Calculations on orthorhombic Sb(SH)S (Pnma, No. 62) (compare: mixture) with GGA-PBEsol yield a V_0 (PBEsol) of 19.89 Å3/atom and an E_f (PBEsol) of -0.265 eV/atom.
Calculations on C15 LaPt₂ (Fd3̄m, No. 227) (compare: mixture) with GGA-PBEsol yield a V_0 (PBEsol) of 19.39 Å3/atom and an E_f (PBEsol) of -1.072 eV/atom. In experiments on it, the volume is 19.58 Å³/atom (diffraction).
With GGA-PBEsol, we obtain for Ni3In2Se2 (R-3m) (compare: mixture) a V_0 (PBEsol) of 16.58 Å3/atom, an E_f (PBEsol) of -0.352 eV/atom and a maximum local magnetic moment (PBEsol) of 0.00 Bohr magnetons.
Calculations on SrRh6As4 (P-6m2) (compare: mixture) with GGA-PBEsol yield a V_0 (PBEsol) of 15.53 Å3/atom and an E_f (PBEsol) of -0.657 eV/atom. Experiment gives it a volume of 15.66 Å³/atom (diffraction).
Calculations on cubic La₃SnI₃ (I4₁32, No. 214) (compare: elements) with GGA-PBEsol yield a V_0 (PBEsol) of 37.13 Å3/atom and an E_f (PBEsol) of -1.226 eV/atom.
With GGA-PBEsol, we obtain for Ta₄AlC₃ MAX phase (compare: mixture) a V_0 (PBEsol) of 12.61 Å3/atom and an E_f (PBEsol) of -0.650 eV/atom. Measurements on it find a volume of 12.64 Å³/atom (293 K, diffraction).
Calculations on cubic Ni₃In (Pm3̄m, No. 221) (compare: mixture) with GGA-PBEsol yield a V_0 (PBEsol) of 12.48 Å3/atom, an E_f (PBEsol) of -0.065 eV/atom and a maximum local magnetic moment (PBEsol) of 0.25 Bohr magnetons. When Ni3In (P63/mmc) is measured, the formation enthalpy is -46.93 kJ/mol (298.15 K, experimental value quoted from Schmid).